Relaxed structures from a DFT study of C on Te's site in ZnTe (F-43m)

They can include metastable forms, forms that only their symmetry keeps from distorting, and reference structures, such as a clean host or a free molecule. Many lattices were held, and may come from another functional.

A supercell with the defect (1 C, 31 Te and 32 Zn atoms, charge -2), relaxed in r2SCAN:
64
Lattice="0 12.228 0 -12.228 0 0 0 0 12.228" pbc="T T T"
Zn -6.157 0.001 0
Zn -3.016 3.058 -0.001
Zn -6.156 6.071 0.032
Zn 0 6.073 0.001
Zn -9.17 9.211 0
Zn -3.019 9.209 0.034
Zn -11.844 0.388 0.381
Zn -9.565 2.673 0.392
C -10.705 1.526 1.528
Te -4.585 1.528 1.527
Te -7.72 4.508 1.498
Te -10.699 7.641 1.528
Te -4.588 7.64 1.531
Te -1.454 10.773 1.498
Te -1.454 4.509 1.559
Te -7.719 10.775 1.559
Zn -9.564 0.387 2.671
Zn -11.848 2.664 2.67
Zn -3.018 6.069 3.028
Zn -6.158 9.212 3.027
Zn -3.016 0.001 3.055
Zn -6.157 3.054 3.055
Zn -9.173 6.071 3.057
Zn 0 9.21 3.056
Te -7.719 1.495 4.509
Te -1.454 1.556 4.512
Te -10.731 4.506 4.509
Te -10.669 10.772 4.511
Te -4.583 4.573 4.578
Te -7.651 7.644 4.579
Te -1.519 7.635 4.577
Te -4.589 10.706 4.576
Zn -6.155 0.028 6.072
Zn -3.018 3.023 6.075
Zn -9.171 3.053 6.071
Zn -12.197 6.067 6.074
Zn -6.118 6.106 6.109
Zn -9.204 9.208 6.075
Zn -3.048 9.175 6.105
Zn 0.001 12.225 6.074
Te -10.697 1.525 7.642
Te -4.587 1.525 7.644
Te -7.651 4.575 7.646
Te -1.52 4.573 7.64
Te -10.701 7.638 7.644
Te -4.583 7.641 7.642
Te -7.65 10.704 7.638
Te -1.521 10.705 7.647
Zn -3.018 0.026 9.213
Zn -6.158 3.023 9.213
Zn -12.224 3.052 9.211
Zn -9.202 6.069 9.213
Zn -3.05 6.105 9.177
Zn -12.198 9.209 9.213
Zn -6.118 9.174 9.177
Zn -9.167 12.225 9.212
Te -4.591 4.576 10.707
Te -7.65 7.636 10.707
Te -1.522 7.645 10.709
Te -4.583 10.705 10.71
Te -1.455 1.497 10.773
Te -7.721 1.559 10.777
Te -10.67 4.508 10.776
Te -10.73 10.773 10.774

A supercell with the defect (1 C, 107 Te and 108 Zn atoms, charge -2), relaxed in r2SCAN:
216
Lattice="0 18.342 0 -18.342 0 0 0 0 18.342" pbc="T T T"
Zn -6.096 0.013 0.014
Zn -9.189 3.043 0.014
Zn -12.294 6.048 0.035
Zn -6.106 6.105 0
Zn -15.299 9.153 0.014
Zn -9.185 9.157 0.012
Zn -3.048 9.162 0
Zn -18.329 12.246 0.014
Zn -12.237 12.236 0
Zn -6.1 12.242 0.012
Zn -9.18 15.293 0
Zn -2.991 15.351 0.035
Zn -17.95 0.392 0.392
Zn -15.677 2.665 0.392
C -16.813 1.529 1.528
Te -10.728 1.529 1.528
Te -4.557 1.529 1.528
Te -13.843 4.499 1.496
Te -7.642 4.581 1.528
Te -16.813 7.614 1.528
Te -10.723 7.619 1.524
Te -4.561 7.619 1.533
Te -13.761 10.7 1.528
Te -7.642 10.7 1.528
Te -1.523 10.7 1.528
Te -16.813 13.785 1.528
Te -10.723 13.781 1.533
Te -4.561 13.781 1.524
Te -7.642 16.819 1.528
Te -1.442 16.9 1.496
Te -1.442 4.499 1.56
Te -13.843 16.9 1.56
Zn -15.677 0.392 2.665
Zn -17.95 2.665 2.665
Zn -9.189 0.013 3.044
Zn -6.096 3.043 3.044
Zn -2.991 6.048 3.022
Zn -18.329 9.153 3.044
Zn -6.1 9.157 3.046
Zn -15.299 12.246 3.044
Zn -9.185 12.242 3.046
Zn -12.294 15.351 3.022
Zn -12.292 3.063 3.063
Zn -15.279 6.05 3.063
Zn -9.18 6.105 3.057
Zn -12.237 9.162 3.057
Zn -3.048 12.236 3.057
Zn -6.106 15.293 3.057
Zn -0.006 15.349 3.063
Zn -2.993 18.336 3.063
Te -13.843 1.497 4.499
Te -1.442 1.561 4.499
Te -16.845 4.499 4.499
Te -16.781 16.9 4.499
Te -7.642 1.529 4.58
Te -10.71 4.579 4.579
Te -4.568 4.575 4.575
Te -13.763 7.632 4.579
Te -7.64 7.639 4.581
Te -1.518 7.626 4.575
Te -16.813 10.7 4.58
Te -10.703 10.702 4.581
Te -4.581 10.697 4.581
Te -13.766 13.774 4.575
Te -7.645 13.761 4.581
Te -1.522 13.767 4.579
Te -10.716 16.824 4.575
Te -4.575 16.82 4.579
Zn -12.294 0.035 6.048
Zn -2.991 3.022 6.048
Zn -18.307 6.048 6.048
Zn -15.32 15.351 6.048
Zn -6.106 0 6.106
Zn -15.279 3.063 6.05
Zn -9.18 3.057 6.106
Zn -12.232 6.109 6.11
Zn -6.1 6.099 6.099
Zn -15.285 9.162 6.106
Zn -9.172 9.17 6.108
Zn -3.042 9.157 6.099
Zn -12.243 12.242 6.099
Zn -6.113 12.229 6.108
Zn 0 12.236 6.106
Zn -9.185 15.3 6.099
Zn -3.053 15.289 6.11
Zn -0.006 18.336 6.05
Te -16.813 1.529 7.614
Te -10.723 1.524 7.618
Te -4.561 1.533 7.618
Te -13.763 4.579 7.632
Te -7.64 4.582 7.638
Te -1.518 4.575 7.625
Te -16.818 7.619 7.618
Te -10.699 7.643 7.642
Te -4.58 7.638 7.637
Te -13.76 10.702 7.638
Te -7.642 10.7 7.641
Te -1.524 10.697 7.638
Te -16.809 13.781 7.618
Te -10.704 13.762 7.637
Te -4.585 13.757 7.642
Te -13.766 16.824 7.625
Te -7.645 16.818 7.638
Te -1.522 16.82 7.632
Zn -15.299 0.013 9.153
Zn -9.185 0.011 9.157
Zn -3.048 0 9.163
Zn -18.329 3.043 9.153
Zn -6.1 3.045 9.157
Zn -12.237 3.057 9.163
Zn -15.285 6.105 9.163
Zn -9.172 6.108 9.17
Zn -3.042 6.099 9.157
Zn -18.331 9.157 9.157
Zn -12.234 9.17 9.17
Zn -6.11 9.166 9.167
Zn -15.297 12.242 9.157
Zn -9.176 12.232 9.167
Zn -3.051 12.229 9.17
Zn -12.243 15.3 9.157
Zn -6.113 15.291 9.17
Zn 0 15.293 9.163
Te -13.761 1.529 10.699
Te -7.642 1.529 10.699
Te -1.523 1.529 10.699
Te -16.813 4.581 10.699
Te -10.703 4.582 10.702
Te -4.581 4.582 10.697
Te -13.76 7.639 10.702
Te -7.642 7.642 10.699
Te -1.524 7.639 10.697
Te -16.813 10.7 10.699
Te -10.7 10.7 10.699
Te -4.584 10.7 10.699
Te -13.76 13.761 10.697
Te -7.642 13.758 10.699
Te -1.524 13.761 10.702
Te -16.813 16.819 10.699
Te -10.703 16.818 10.697
Te -4.581 16.818 10.702
Zn -18.329 0.013 12.246
Zn -12.237 0 12.237
Zn -6.1 0.011 12.242
Zn -15.299 3.043 12.246
Zn -9.185 3.045 12.242
Zn -3.048 3.057 12.237
Zn -12.243 6.099 12.242
Zn -6.113 6.108 12.229
Zn 0 6.105 12.237
Zn -15.297 9.157 12.242
Zn -9.176 9.166 12.233
Zn -3.051 9.17 12.229
Zn -18.331 12.242 12.242
Zn -12.234 12.229 12.229
Zn -6.11 12.232 12.233
Zn -15.285 15.293 12.237
Zn -9.172 15.291 12.229
Zn -3.042 15.3 12.242
Te -16.813 1.529 13.785
Te -10.723 1.533 13.78
Te -4.561 1.524 13.78
Te -13.766 4.575 13.773
Te -7.645 4.582 13.76
Te -1.522 4.579 13.767
Te -16.809 7.619 13.78
Te -10.704 7.638 13.761
Te -4.585 7.643 13.756
Te -13.76 10.697 13.76
Te -7.642 10.7 13.757
Te -1.524 10.702 13.76
Te -16.818 13.781 13.78
Te -10.699 13.757 13.756
Te -4.58 13.762 13.761
Te -13.763 16.82 13.767
Te -7.64 16.818 13.76
Te -1.518 16.824 13.773
Zn -9.18 0 15.294
Zn -6.106 3.057 15.294
Zn -0.006 3.063 15.349
Zn -9.185 6.099 15.3
Zn -3.053 6.109 15.289
Zn -12.243 9.157 15.3
Zn -6.113 9.17 15.291
Zn 0 9.162 15.294
Zn -15.285 12.236 15.294
Zn -9.172 12.229 15.291
Zn -3.042 12.242 15.3
Zn -12.232 15.289 15.289
Zn -6.1 15.3 15.3
Zn -15.279 18.336 15.349
Zn -2.991 0.035 15.351
Zn -12.294 3.022 15.351
Zn -15.32 6.048 15.351
Zn -18.307 15.351 15.351
Te -7.642 1.529 16.818
Te -10.716 4.575 16.823
Te -4.575 4.579 16.82
Te -13.766 7.626 16.823
Te -7.645 7.639 16.817
Te -1.522 7.632 16.82
Te -16.813 10.7 16.818
Te -10.703 10.697 16.817
Te -4.581 10.702 16.817
Te -13.763 13.767 16.82
Te -7.64 13.761 16.817
Te -1.518 13.774 16.823
Te -10.71 16.82 16.82
Te -4.568 16.824 16.823
Te -1.442 1.497 16.9
Te -13.843 1.561 16.9
Te -16.781 4.499 16.9
Te -16.845 16.9 16.9
Zn -2.993 3.063 18.336
Zn -0.006 6.05 18.336
Zn -15.279 15.349 18.336
Zn -12.292 18.336 18.336

A supercell with the defect (1 C, 31 Te and 32 Zn atoms, charge -2), relaxed in HSE06 with r2SCAN's correction to the forces for the k-mesh:
64
Lattice="0 12.2754 0 -12.2754 0 0 0 0 12.2754" pbc="T T T"
Zn -6.183 0.001 0.001
Zn -3.028 3.068 0.003
Zn -6.18 6.097 0.032
Zn -0.001 6.095 0.003
Zn -9.209 9.25 0.001
Zn -3.03 9.246 0.034
Zn -11.888 0.389 0.387
Zn -9.598 2.679 0.389
C -10.74 1.536 1.529
Te -4.602 1.537 1.533
Te -7.746 4.532 1.501
Te -10.74 7.676 1.533
Te -4.603 7.674 1.534
Te -1.46 10.817 1.503
Te -1.458 4.531 1.565
Te -7.745 10.819 1.564
Zn -9.596 0.389 2.677
Zn -11.886 2.678 2.679
Zn -3.03 6.096 3.04
Zn -6.181 9.247 3.04
Zn -3.029 0 3.071
Zn -6.183 3.068 3.069
Zn -9.21 6.094 3.069
Zn -0.002 9.249 3.07
Te -7.747 1.506 4.526
Te -1.459 1.567 4.528
Te -10.772 4.53 4.526
Te -10.709 10.818 4.528
Te -4.599 4.597 4.593
Te -7.68 7.678 4.594
Te -1.525 7.67 4.594
Te -4.607 10.751 4.594
Zn -6.181 0.031 6.098
Zn -0.002 0 6.097
Zn -3.03 3.037 6.098
Zn -9.21 3.068 6.096
Zn -12.247 6.095 6.099
Zn -6.146 6.131 6.132
Zn -9.24 9.247 6.099
Zn -3.063 9.213 6.132
Te -10.74 1.537 7.671
Te -4.602 1.537 7.67
Te -7.679 4.598 7.674
Te -1.525 4.597 7.667
Te -10.74 7.674 7.671
Te -4.602 7.675 7.671
Te -7.68 10.752 7.666
Te -1.525 10.751 7.675
Zn -3.03 0.03 9.249
Zn -6.179 3.038 9.248
Zn -9.238 6.097 9.248
Zn -3.063 6.131 9.215
Zn -12.247 9.246 9.249
Zn -6.146 9.214 9.215
Zn -9.209 0.001 9.251
Zn 0 3.068 9.252
Te -4.605 4.598 10.748
Te -7.678 7.672 10.747
Te -1.525 7.679 10.748
Te -4.598 10.752 10.748
Te -1.459 1.506 10.814
Te -7.745 1.57 10.812
Te -10.708 4.533 10.813
Te -10.771 10.819 10.813

A supercell with the defect (1 C, 31 Te and 32 Zn atoms, charge -2), relaxed in PBEsol with r2SCAN's correction to the forces for the k-mesh:
64
Lattice="0 12.1413 0 -12.1413 0 0 0 0 12.1413" pbc="T T T"
Zn -6.117 0 0.003
Zn -2.995 3.033 0.004
Zn -6.114 6.028 0.035
Zn -0.002 6.027 0.004
Zn -9.11 9.149 0.002
Zn -2.997 9.146 0.033
Zn -11.759 0.383 0.381
Zn -9.492 2.653 0.384
C -10.622 1.519 1.516
Te -4.553 1.52 1.516
Te -7.67 4.473 1.479
Te -10.622 7.592 1.516
Te -4.552 7.591 1.516
Te -1.433 10.711 1.474
Te -1.435 4.474 1.555
Te -7.668 10.707 1.554
Zn -9.487 0.382 2.652
Zn -11.761 2.652 2.653
Zn -2.992 0.002 3.035
Zn -6.118 3.032 3.036
Zn -9.111 6.026 3.037
Zn -2.997 6.029 3.008
Zn -6.114 9.145 3.008
Zn 0 9.152 3.034
Te -7.67 1.482 4.47
Te -1.433 1.562 4.467
Te -10.662 4.473 4.47
Te -4.55 4.546 4.542
Te -7.597 7.593 4.542
Te -1.505 7.59 4.54
Te -4.553 10.637 4.54
Te -10.58 10.711 4.467
Zn -6.113 0.029 6.031
Zn 0.001 0.002 6.027
Zn -9.11 3.034 6.029
Zn -2.997 3.004 6.031
Zn -12.114 6.029 6.032
Zn -9.139 9.146 6.031
Zn -6.079 6.063 6.067
Zn -3.03 9.112 6.064
Te -10.623 1.521 7.587
Te -4.551 1.52 7.586
Te -7.597 4.546 7.59
Te -1.507 4.546 7.584
Te -10.622 7.591 7.586
Te -4.551 7.592 7.586
Te -7.597 10.636 7.584
Te -1.505 10.638 7.587
Zn -2.997 0.028 9.148
Zn -6.113 3.002 9.148
Zn -9.14 6.028 9.149
Zn -3.032 6.063 9.115
Zn -12.114 9.145 9.148
Zn -6.08 9.112 9.115
Zn -9.11 0 9.151
Zn -0.002 3.033 9.153
Te -4.555 4.546 10.632
Te -7.596 7.588 10.632
Te -1.508 7.594 10.631
Te -4.549 10.636 10.632
Te -1.436 1.481 10.704
Te -7.669 1.558 10.704
Te -10.586 4.474 10.705
Te -10.661 10.708 10.703
